Calculated properties

Bi₂Sb₃P₃ (space group C2/c) by r2SCAN+rVV10 → enthalpy of formation 0.0 eV/atom
SbTeI (space group C2/m) by r2SCAN+rVV10 → bulk elastic modulus 20 GPa
Lu₃InC (space group Pm3̄m) by r2SCAN → bulk elastic modulus 94 GPa
Ni2Pd5Cu4Au (space group P4/mmm) by r2SCAN → V/N 13 Å3/atom
Fe₇CoB₁₆ (space group Pm) by r2SCAN → V/N 7 Å3/atom
In₃C (space group P2₁/c) by r2SCAN → magnetic moment 0.0 Bohr magnetons per atom
Ba₂SrWO₆ (space group Fm3̄m) by HSE06 → theoretical VBM–CBM gap 4.2 eV
SrCa₂LaLuFe₂Nb₂As₂N₆S (space group I4mm), double counting: fixed, bands: r2scan, kelvin: 600 by r2SCAN+DMFT at 600 K with a fixed double counting, paramagnetic → paramagnetic DMFT band gap 0.0 eV, largest screened local moment along one axis from paramagnetic DMFT 0.93 μB, maximum DMFT instantaneous local moment √⟨m_z²⟩ 2.06 μB
FeGe2 (space group I4/mcm) by PBEsol → largest atom-resolved magnetic moment 1.28 μB, volume magnetization μ0M 0.00 T, magnitude of the spin polarization at the Fermi level 0.00 %, magnetic energy difference ΔE = E_other − EFM (lowest-energy other order) -23 meV per magnetic atom; vs measured: ordered moment = 1.2 μB (for Fe)
Mn₂MoO₆ (space group P1̄) by r2SCAN+U → magnetic moment 0.0 Bohr magnetons per atom
Sr3Ca2O5 (space group C2/m) by r2SCAN → magnetic moment 0.0 Bohr magnetons per atom
Re2FeB (space group P63/mmc) by r2SCAN → volumetric mass density 15.02 g cm⁻³, signed distance to the hull of all other phases (positive above) 192 meV atom⁻¹, crystal binding energy relative to isolated atoms 6.50 eV/atom, DOS at EF 0.48 per eV per atom
Y₄Sc₅Zr₂Rh₉B₁₆ (space group P6/mmm) by the RPA on formation and cohesion (on r2SCAN's orbitals) → RPA atomization energy per atom 6.09 eV/atom
Sr₃Co₂Rh₂ (space group Immm) by r2SCAN → largest atom-resolved magnetic moment 1.88 μB, volume magnetization μ0M 0.00 T, magnitude of the spin polarization at the Fermi level 0.00 %, magnetic energy difference ΔE = E_other − EFM (lowest-energy other order) -24.1 meV per magnetic atom
Fe₉F₃₁ (space group P1) by HSE06 → theoretical smallest direct gap 5.15 eV, volumetric mass density 3.38 g cm⁻³, signed distance to the hull of all other phases (positive above) 57 meV atom⁻¹
Ca₂LaGaS₅ (space group Cmc2₁) by r2SCAN → magnetic moment 0.0 Bohr magnetons per atom
NiCr3O6 (space group R3) by HSE06 → enthalpy of formation -2.0 eV/atom
Ta₅F (space group P2/c), no spin by r2SCAN → enthalpy of formation -0.6 eV/atom
V₂NiCu (space group P2₁/m) by r2SCAN → largest atom-resolved magnetic moment 1.54 μB, magnetic energy difference ΔE = E_other − EFM (lowest-energy other order) -13 meV per magnetic atom
CuTeCl (space group Ibca) by optB86b-vdW → V/N 25 Å3/atom
Mg₃FeInN₄ (space group P1̄) by r2SCAN → V/N 12 Å3/atom
PCl₅ (space group P4/nmm) by r2SCAN+rVV10 → enthalpy of formation -0.8 eV/atom; vs measured: PCl5 (P4/n): formation enthalpy = -106 kcal/mol (relative to white phosphorus)
La₄Fe₆O₁₅ (space group Cm) by HSE06 → theoretical VBM–CBM gap 3.4 eV
Sc3TiO2N2 (space group R-3m) by r2SCAN → magnetic moment 0.0 Bohr magnetons per atom
Ga₄Al₂Te₃S₃ (space group Cm) by G₀W₀@r2SCAN (with r2SCAN's spin-orbit coupling added) → theoretical smallest direct gap from G0W0 with spin-orbit coupling 1.63 eV, theoretical Eg,dir − Eg (G0W0+SOC) 0.14 eV
Sr₆Ge (space group P6̄2m) by r2SCAN (remark: the magnetic order is undecided) → largest atom-resolved magnetic moment 0.13 μB, volume magnetization μ0M 0.07 T, magnitude of the spin polarization at the Fermi level 39 %
MnRuO₄ (space group I4₁md) by r2SCAN → G-modulus 117 GPa, E 305 GPa
VMnB₂ (space group Amm2), (113) surface plane by r2SCAN → surface energy per unit area 3.2 J/m^2
PrZrCl₇ (space group P1̄) by r2SCAN+rVV10 → V/N 28 Å3/atom
Mn₃Fe₃Sc₄Cr₂O₁₈ (space group P31m) by r2SCAN+U → V/N 11 Å3/atom
Ca₂Mn₂P₃H (space group Cmcm) by r2SCAN → V/N 19 Å3/atom
Th₂CuIn (space group Fm3̄m) by r2SCAN → magnetic moment 0.0 Bohr magnetons per atom